Compound  Space group  Case  experimental value  Functional  Remark  Result
InGa3PSb3  Amm2  +3% biaxial strain in the (100) plane  -  DFT-r2SCAN  -  a 4.240 Å; length of lattice vector b 8.827 Å; c-axis lattice parameter 12.52 Å; crystal density 5.106 g/cm³; average nearest-neighbor distance 2.579 Å; shortest Sb nearest-neighbour distance 2.653 Å
monoclinic HgZnSeTe  C2  P1 chemical order, 67% hetero-pairs  -  MACE-MPA-0+D3(BJ) (machine-learned potential)  -  ΔE relative to the Cc configuration 9.181 meV atom⁻¹
trigonal Au3CuIn2  P3m1  -  -  optB86b-vdW  doubtful: it includes the strain energy of another functional's geometry  E_form 0.02 eV per atom
tetragonal BaCuSF  P4/nmm  -  -  DFT-PBEsol  -  electron effective mass m* 0.49 m_e
rhombohedral HgBiP  R3m  -  -  RPA@r2SCAN  doubtful: it includes the strain energy of another functional's geometry  E_form 0.19 eV per atom
trigonal Bi2Au2Sn  P3m1  -  -  LAK  -  density of states N(E) averaged over approximately EF ± 0.2 eV 0.494 states/eV per atom
KBaHgSb  P-43m  -  -  DFT (LDA)  -  reciprocal of the direction-averaged inverse hole effective mass 0.266 m_e
orthorhombic La3Rh2ZnGa2  Imm2  -  -  HSE12s  -  density of states N(E) averaged over approximately EF ± 0.4 eV 0.619 states/eV per atom
SrZnGeSe4  Ama2  -  -  DFT-HSE06  -  calculated band-gap energy 2.46 eV
trigonal HfPtVS6  P-31c  -  -  r2SCAN+D3(BJ)  doubtful: the average over energy may be far from the value at the Fermi level itself, and can even change the other way  density of states N(E) averaged over approximately EF ± 0.4 eV 0.312 states/eV per atom
triclinic Sr4As2ClBr  P1  -  -  DFT-PBEsol  doubtful: it relaxed to a cell whose proportions differ from the given one's by over 8%  E_form -1.67 eV per atom
Nb2MoRu  Fm-3m  -  -  DFT-HSE06  -  VRH Poisson's ratio 0.290; longitudinal sound velocity vl (polycrystalline) 6.484 km s⁻¹; aggregate shear-wave velocity VS 3.526 km s⁻¹; ΘD (elastic) 465.2 K
rhombohedral FeCuS3  R-3  -  -  DFT-HSE06  -  magnetization M 0.00 μB/atom
Sr6As3P  Cm  -  -  DFT-r2SCAN  -  electron effective mass m* 0.44 m_e
orthorhombic Al4CO4  Cmc2_1  biaxial ε∥ = -1%, (001) plane  -  DFT-PBEsol  doubtful  reciprocal of the direction-averaged inverse hole effective mass 5.062 m_e
cubic RhSn2  Fm-3m  -  -  MACE-MPA-0 (machine-learned potential)  -  bulk elastic modulus 86 GPa
orthorhombic WB  -  -  WB (I41/amd): volume 10.27 Å³/atom (diffraction)  PET-OMat-S (machine-learned potential)  -  volume 10.5 A^3/atom
trigonal ZrW2S4Se2  P-3m1  -  -  rev-vdW-DF2  -  E_form -0.83 eV per atom
triclinic C14H10In2Cl4O4  P-1  -  -  vdW-DF3-opt2  doubtful  reciprocal of the direction-averaged inverse hole effective mass 4.967 m_e
CuGaSiTe4  I-4  -  -  MACE-MPA-0 (machine-learned potential)  without LO-TO splitting  highest phonon wavenumber at q = 0 (without LO–TO splitting) 329 cm⁻¹
cubic CS2  Pa-3  -  -  rev-vdW-DF2  -  polycrystalline shear modulus in the Voigt-Reuss-Hill approximation 3.06 GPa; VRH-averaged elastic modulus E 7.97 GPa; stiffness matrix element C11 9.41 GPa; stiffness matrix element C12 5.24 GPa; stiffness matrix element C44 3.97 GPa
Ca6SO2F6  P-31m  -  -  HSE06+D3(BJ)  without LO-TO splitting  highest phonon wavenumber at q = 0 (without LO–TO splitting) 415 cm⁻¹
rhombohedral Al3Se4  R-3m  -  -  r2SCAN-L  -  density of states N(E) averaged over approximately EF ± 0.2 eV 0.178 states/eV per atom
orthorhombic Cr2Ir3Pt3  Fmmm  in the Cr2Co3Ir3 lattice  -  DFT-HSE06  doubtful: it relaxed to a cell whose proportions differ from the given one's by over 8%  calculated band-gap energy 0.00 eV
C36H22Br3N10  P-1  -  -  rVV10  -  calculated band-gap energy 0.00 eV
orthorhombic Li2Ba2BiSb  Imma  -  -  evGW@r2SCAN  -  calculated band-gap energy 0.81 eV
Mn2FePtPd2  P4mm  -  -  DFT-PBEsol  not the ground state  volume 14.0 A^3/atom
orthorhombic LaTaN2O  Fmmm  C2/m symmetry prior to optimization  -  DFT-HSE06  -  crystal density 9.299 g/cm³; average nearest-neighbor distance 2.140 Å; a 7.886 Å; length of lattice vector b 7.999 Å; c-axis lattice parameter 8.241 Å; minimum nearest-neighbour distance for Ta 2.032 Å
triclinic Na2Sb2TeSe3  P1  -  -  DFT-r2SCAN  -  volume 29.0 A^3/atom
CsMg4SbAs2  P4/mmm  +2% biaxial strain in the (100) plane  -  DSH  -  calculated band-gap energy 1.74 eV
ScAuPd  P4/mmm  -  -  DFT-PBEsol  -  density of states N(E) averaged over approximately EF ± 0.2 eV 0.589 states/eV per atom; polycrystalline shear modulus in the Voigt-Reuss-Hill approximation 35.72 GPa; VRH-averaged elastic modulus E 98.79 GPa; stiffness matrix element C11 152.6 GPa; stiffness matrix element C12 142.0 GPa; stiffness matrix element C13 113.7 GPa
monoclinic Ti4CoNiAl5  Pm  biaxial ε∥ = -3%, (010) plane  -  TM  -  density of states N(E) averaged over approximately EF ± 0.4 eV 0.583 states/eV per atom